DFT results

Task: estimate the r2SCAN result for Nb8Mn (I4/mmm).
Answer: density 8.583 g/cm³, mean distance to the nearest neighbour 2.757 Å, lattice constant a 9.765 Å, lattice constant c 3.239 Å and mean distance from the Mn site to its 8 nearest neighbours 2.722 Å

Q: What does r2SCAN give for Al2BP3 (Imm2)?
A: The calculated band gap is 1.20 eV.

Q: What does PBEsol give for YTiNO2 (I2_12_12_1)?
A: The mean electron mass is 0.75 m_e.

Task: estimate the r2SCAN result for LiAu2SbS4 (I-4) (on the lattice of LiAg2SbS4).
Answer: mean distance to the nearest neighbour 2.439 Å and mean distance from the Au site to its 4 nearest neighbours 2.516 Å

Q: What does PBEsol give for V5Cr3 (R32)?
A: The longitudinal speed of sound in a polycrystal is 6.454 km/s, the transverse speed of sound in a polycrystal is 2.637 km/s and the elastic Debye temperature is 383.4 K.

Q: What does r2SCAN give for In2Ga2NSb3 (P3m1)?
A: The density of states within about 0.2 eV of the Fermi level is 0.142 states/eV per atom.

Q: What does r2SCANh give for BeHgZn3S3Te2 (Cm)?
A: The calculated band gap is 1.41 eV.

Task: estimate the PBEsol result for Ga3Al2AsSb4 (R3m).
Answer: density of states within about 0.2 eV of the Fermi level 0.039 states/eV per atom

Task: estimate the WC result for Ba3Zn3SbAs2H3 (R3).
Answer: volume 21.0 Å³/atom

Task: estimate the PBEsol result for ordered HgSe0.5Te0.5 (R3m) (under biaxial strain of +1.5% in the (11-20) plane).
Answer: lowest optical phonon at the zone centre (negative if imaginary) 18.88 cm⁻¹

Q: What does HSE06 give for L12 FePd3 (+4.5% biaxial strain parallel to (110), zero out-of-plane strain)?
A: The calculated band gap is 0.00 eV.
Experimentally, unstrained FePd3 (Pm-3m) has a band gap of 0 eV (a metal, no gap).

Q: What does HSE12s give for Nb2PtPd3 (Pmm2)?
A: The calculated band gap is 0.00 eV.

Task: estimate the r2SCAN result for BaCuTe2 (I-4m2).
Answer: lowest optical phonon at the zone centre (negative if imaginary) 38.74 cm⁻¹

Task: estimate the HSE06 result for Hf3TaN (Pm-3m).
Answer: calculated band gap 0.00 eV

Task: estimate the r2SCAN+SOC result for ZrVC (Cmmm) (lattice parameters set to TiVC values).
Answer: density of states within about 0.2 eV of the Fermi level 0.488 states/eV per atom

Task: estimate the PBEsol result for MnCoPtAl (F-43m).
Answer: bulk modulus 204 GPa

Task: estimate the HSE06 result for AuCuBr6 (R-3).
Answer: calculated band gap 0.58 eV

Task: estimate the HSE06 result for BaHfSb2O8 (C2/m).
Answer: calculated band gap 4.36 eV

Q: What does optB88-vdW give for Ca2Pd2In (Immm)?
A: The calculated band gap is 0.00 eV.

Q: What does r2SCAN give for wurtz-stannite AgCd2GaSe4 (Pmn21)?
A: The mean electron mass is 0.10 m_e.

Q: What does r2SCAN+rVV10 give for Sc4AsSe3 (Cmmm) (+3% biaxial strain in the (001) plane)?
A: The calculated band gap is 0.00 eV.

Q: What does r2SCAN give for LuTiN2 (R-3m) (lattice parameters set to YTiN2 values)?
A: The calculated band gap is 0.00 eV.

Q: What does r2SCAN+rVV10 give for K2TaSBr5 (I4mm)?
A: The energy of formation is -1.65 eV/atom.

Q: What does PBEsol give for ZrRh (Pnma)?
A: The electron-phonon coupling constant λ is 0.289 and the electrons' mean free path at 300 K is 7.051 nm.

Task: estimate the PET-MAD-S 1.6 (machine-learned potential) result for InGa2AsSb2 (Cm).
Answer: bulk modulus 50 GPa

Task: estimate the PBEsol result for Cu2InGaTe4 (I-42m).
Answer: energy of formation -0.22 eV/atom

Q: What does PBEsol give for Ti7NbC4 (R3m)?
A: The lowest optical phonon at the zone centre (negative if imaginary) is 194.4 cm⁻¹.

Q: What does HISS give for AuAgIn3Sn (Pmm2) (remark: doubtful)?
A: The energy of mixing from AuAgIn4 and AuAgSn4 in the P4/mmm structure is -4.903 meV/atom.

Q: What does HSE06+D3(BJ) give for Hf3S3Se2Te (R3) (remark: without LO-TO splitting)?
A: The top optical phonon is 310 cm-1.

Q: What does r2SCAN give for RbNbO3 (P4mm)?
A: The volume is 16.2 Å³/atom.
When RbNbO3 (P-1) is measured, the volume is 17.27 Å³/atom (diffraction).

Q: What does HSE06 give for Ga2Al2As3Sb (C2) (under biaxial strain of -3% in the (001) plane) (remark: without LO-TO splitting)?
A: The top optical phonon is 378 cm-1.

Q: What does PBEsol give for Mg3Zn3S4Te2 (P3m1)?
A: The energy of formation is -0.82 eV/atom.